Calculated properties

Li2SrTa2O7 in Cmcm
functional: r2SCAN
theoretical E<sub>g</sub>^dir (with SOC): 2.86 eV
lab value: optical gap = 3.9 eV (roughly, at an unstated temperature, by diffuse reflectance, on a powder)

ZnIn<sub>2</sub>SnO<sub>6</sub> in R3, no. 146
functional: r2SCAN
Frohlich constant for electrons: 1.03
e⁻ polaron binding energy: 67 meV
polaronic electron mass: 0.25 mₑ
hole Fröhlich coupling constant: 4.29
binding energy of the hole polaron: 294 meV
hole effective mass including the polaron correction: 9.5 mₑ

Ba<sub>3</sub>CoRu<sub>2</sub>O<sub>9</sub> in Cmcm, no. 63
functional: r2SCAN+U
Ba a-axis RMS displacement at 298 K: 0.081 Å
root-mean-square displacement of barium atoms along b at 298 K: 0.081 Å
Ba c-axis RMS displacement at 298 K: 0.089 Å
Co a-axis RMS displacement at 298 K: 0.070 Å
root-mean-square displacement of cobalt atoms along b at 298 K: 0.069 Å
Co c-axis RMS displacement at 298 K: 0.071 Å

K<sub>2</sub>TiS<sub>3</sub> in C2/c, no. 15
functional: r2SCAN + SOC
intrinsic electrical conductivity in the most conductive direction divided by the relaxation time at 900 K: 0.0063 ×10¹⁸ per Ω m s
undoped electrical conductivity normalised by relaxation time τ (second principal axis, 900 K): 0.00030 ×10¹⁸ per Ω m s
undoped conductivity-to-relaxation-time ratio in the third most conductive principal direction at 900 K: 6.4e-05 ×10¹⁸ per Ω m s

ZnGa<sub>2</sub>S<sub>4</sub> in P-42m, no. 111, p-type conduction
functional: HSE06 + SOC
largest ratio of power factor to scattering time at 300 K: 24 ×10¹⁰ W/(m K² s)
largest ratio of power factor to scattering time at 600 K: 69 ×10¹⁰ W/(m K² s)
largest ratio of power factor to scattering time at 900 K: 99 ×10¹⁰ W/(m K² s)

BaYAgTe<sub>3</sub> in P2<sub>1</sub>/m, no. 11
functional: r2SCAN and r2SCAN+rVV10
highest LO frequency of the IR-active modes: 190 cm-1

Pb<sub>2</sub>CdO<sub>2</sub>Br<sub>2</sub> in C2/m, no. 12, 300 K
functional: r2SCAN+rVV10
frequency at which the normalised accumulated lattice thermal conductivity reaches 50%: 35 cm-1
frequency at which the normalised accumulated lattice thermal conductivity reaches 90%: 116 cm-1

Cs2SrCd2Te4 in C2/m
functional: r2SCAN+rVV10
average Cs vibrational frequency ω<sub>av</sub>: 53 cm-1
average Sr vibrational frequency ω<sub>av</sub>: 106 cm-1
average Cd vibrational frequency ω<sub>av</sub>: 91 cm-1
average Te vibrational frequency ω<sub>av</sub>: 89 cm-1